Sr₂CdSb₂ in No. 36, uniaxially strained by +1% along [001], zero transverse strain | HSE06 | computed band gap 1.26 eV
LaRhPb3 in I4mm | HSE06 | computed band gap 0.00 eV
perovskite LaScO₃, ε_[010] = +2.4%, uniaxial | vdW-DF3-opt1 | computed band gap 4.02 eV [observed: unstrained LaScO3 (Pnma): band gap 6.0 eV (onset of optical conductivity)]
TiO2-II in Pbcn | PBEsol+U | computed band gap 3.10 eV [observed: TiO2 (Pbcn): optical gap 3.18 eV (nanostructure, roughly, taken as an indirect gap, at an unstated temperature, by EELS and diffuse reflectance, on a nanocrystalline powder)]
InSe in Pnnm | evGW0@PBEsol | computed band gap 1.66 eV [observed: InSe (phase not stated): band gap 1.3 eV (298 K, direct, bulk)]
VReSb₄ in No. 8 | HSE06 | computed band gap 0.00 eV
Mo2SnC in P-6m2 | PBEsol | computed band gap 0.00 eV
SnMg3SeTe3 in Pmm2 | optB88-vdW | computed band gap 1.17 eV